DFT (PBEsol) run on rock-salt PbTe in Fm-3m, Nb substituting for Pb, 1 in 16 (remark: doubtful: the moment doesn't fit the electron count, so bands are partly filled on this k-mesh) finished: total spin magnetic moment of the cell = 2.687 μB, maximum local spin moment = 1.757 μB
DFT-LDA run on Mn3Ni (0001) surface in P6_3/mmc, 3.9 Å thick film finished: DOS within ~0.2 eV of E_F = 1.658 states/eV per atom
DFT-LDA run on BiCl6CuTl (100) surface in C2, 13.8 Å thick film (remark: doubtful: it includes the strain energy of another functional's geometry) finished: surface energy = 0.3 J/m2
HSE06 hybrid DFT run on ZrNi6Ge6 in P-31m, neutral Zr-on-Ge antisite (site 1 of 3), 39-atom cell, from the pure elements (remark: doubtful: it includes the strain energy of another functional's geometry) finished: formation enthalpy = 1.1 eV
r2SCAN meta-GGA run on LaSiZr in P4/nmm, substitutional Nb on the Zr site, substituted fraction x = 1/8 finished: ΔE_sub = 0.2 eV
DFT-LDA run on In3N8Sc3Y2 in P-4m2, neutral Y antisite on the In site (site 1 of 3), supercell of 32 atoms finished: calculated largest E_g near the Fermi energy = 0.642 eV, calculated E_gap (HOMO-LUMO) = 0.642 eV
HSE06 hybrid DFT run on CaCd2P3Sr in Cm finished: alloy formation enthalpy from the C2/m parent compounds Sr2Cd2P3 and Ca2Cd2P3 = 6.352 meV/atom
AK13 run on AlGa6N7 in I-4m2, substitutional C on the N site (site 2 of 4), 7.14% C-doped finished: calculated largest E_g near the Fermi energy = 2.130 eV, calculated E_gap (HOMO-LUMO) = 0.000 eV
BLYP run on C2CrNb2W (110) surface in P4mm, 6.7 Å thick film (remark: doubtful: it includes the strain energy of another functional's geometry) finished: surface energy = 1.7 J/m2
r2SCAN-L run on Hf2Te6Ti in P-31m (remark: doubtful: it includes the strain energy of another functional's geometry) finished: formation energy = -0.9 eV atom⁻¹
r2SCAN+rVV10 run on Ca2CdSb2 (100) surface in Pnma, 10.7 Å thick film finished: ionization energy = 3.3 eV
r2SCAN+rVV10 run on Sn2SSe in Pmc21, sheet, 3 layers finished: energy of cleavage = 0.5 J/m2
DFT (PBEsol) run on CoIr2Mo in Amm2, neutral Ir monovacancy (site 2 of 3), 32-atom supercell, referenced to the pure elements finished: formation enthalpy = 2.9 eV
SevenNet-l3i5 (machine-learned potential) run on Ge2Te3 (11-20) surface in R-3m, 8.1 Å thick film finished: surface energy = 0.2 J/m2
r2SCAN meta-GGA run on L12 Ni3Pt, substitutional Re on the Pt site, substituted fraction x = 1/8 (remark: doubtful) finished: total spin magnetic moment of the cell = 20.14 μB
PET-OMat-S (machine-learned potential) run on Co6Si4Zr in P-6m2, neutral Si monovacancy (6-fold site), 33-atom supercell, referenced to the pure elements finished: formation enthalpy = 3.5 eV
DFT-LDA run on C3NH5Br in P-1 (remark: doubtful: it relaxed to a cell whose proportions differ from the given one's by over 8%) finished: volume per atom = 10 Å^3/atom; vs experiment: volume 10.66 Å³/atom (100 K, diffraction)
r2SCAN+SOC run on ordered Sc2Te0.75Se0.25 in Amm2 finished: DOS within ~0.4 eV of E_F = 0.822 states/eV per atom
HSE06 hybrid DFT run on Gd2Ge2O7 in P1 finished: calculated largest E_g near the Fermi energy = 5.451 eV, calculated E_gap (HOMO-LUMO) = 5.451 eV, maximum local spin moment = 6.941 μB
DFT (PBEsol) run on AgAsNa2S4 (100) surface in I-4, 3.5 Å thick film finished: conduction band minimum below the vacuum level = 4.0 eV
PET-MAD-S 1.6 (machine-learned potential) run on Al2B2Ru3 in Cmmm finished: formation energy = -0.5 eV atom⁻¹
r2SCAN meta-GGA run on Co5FeGa2 in I4/mmm finished: DOS within ~0.4 eV of E_F = 0.606 states/eV per atom, spin polarisation near the Fermi level = -47.64 %, maximum local spin moment = 3.068 μB
r2SCAN meta-GGA run on C4MgN8Zn3 in C2 finished: m_e* = 0.75 m_0
MACE-MPA-0 (machine-learned potential) run on Cs2SrCdCl6 in Fm-3m, neutral Cs vacancy, 30-atom cell, from the pure elements finished: formation enthalpy = 4.4 eV